DFT results

* tetragonal Mg2Ta2Ti (I4/mmm): hybrid DFT (HSE06) volume 18.9 Å³ per atom
* orthorhombic ScAgTiS4 (Imma): DFT (r2SCAN) volume 20.6 Å³ per atom
* MoCu6Al (P4/mmm): PET-OMat-S (machine-learned potential) shear modulus (Hill average) 33.11 GPa, Young's modulus (Hill average) 92.28 GPa, elastic constant C11 243.9 GPa, elastic constant C12 43.53 GPa, elastic constant C13 138.6 GPa, elastic constant C33 177.0 GPa
* monoclinic TaTiMo2Si4 (Pm): PET-MAD-S 1.6 (machine-learned potential) formation energy -0.45 eV per atom
* orthorhombic InAl2P2Sb (Imm2): DFT (r2SCAN) density 3.955 g/cm³, mean distance to the nearest neighbour 2.452 Å, lattice constant a 4.091 Å, lattice constant b 12.44 Å, lattice constant c 5.815 Å, mean distance from the Sb site to its 4 nearest neighbours 2.704 Å
* hexagonal KAgTe (P-6m2): DFT-LDA electron effective mass 0.07 electron masses
* orthorhombic CsKAgSb (Ama2): DFT (r2SCAN) highest zone-centre vibration of the computed cell 187.9 cm⁻¹
* cubic Cr3Ge (Pm-3m): DFT (PBEsol) density of states within about 0.2 eV of the Fermi level 1.478 states/eV per atom, mean Fermi velocity 2.264 10⁵ m/s
* hexagonal GaN, +2.4% uniaxial deformation along [11-20], cell otherwise fixed: GW (G0W0 from PBEsol) (remark: doubtful: the result may have an error that comes from the set-up or the analysis) theoretical smallest direct gap 2.802 eV; vs experimental value: unstrained GaN (wurtzite, P63mc): band gap 3.4 eV (optical)
* orthorhombic Zr4Mo4Al3Ga (Amm2), (001) plane strained biaxially by -2.4%: PET-OMat-S (machine-learned potential) energy relative to the unstrained cell 20.25 meV/atom, mean in-plane stress, positive in tension -7.797 GPa
* tetragonal AgCu2Pt (I-4m2): PET-OMat-S (machine-learned potential) elastic constant C44 51.65 GPa, Poisson's ratio (Hill average) 0.396
* orthorhombic BaGa2Se4 (Cccm): DFT (r2SCAN) theoretical band gap 2.28 eV
* orthorhombic Ru2PtNi (Cmmm), (100) plane strained biaxially by +1.6%: DFT-LDA density of states within about 0.2 eV of the Fermi level 1.497 states/eV per atom, mean Fermi velocity 3.510 10⁵ m/s, energy relative to the unstrained cell 10.10 meV/atom, mean in-plane stress, positive in tension 7.829 GPa
* Ga4Al3As3Sb4 (R3m): hybrid DFT (HSE06) theoretical smallest direct gap 0.250 eV
* orthorhombic La2PdIrMg4 (Amm2): BEEF-vdW density of states within about 0.2 eV of the Fermi level 0.607 states/eV per atom
* L12 Ni3Sn (Pm-3m): DFT-LDA formation energy -0.24 eV per atom; vs experimental value: Ni3Sn (LT, P63/mmc): formation enthalpy -99.6 kJ/mol (298 K, nominal composition Ni0.74Sn0.26, tin solution calorimetry)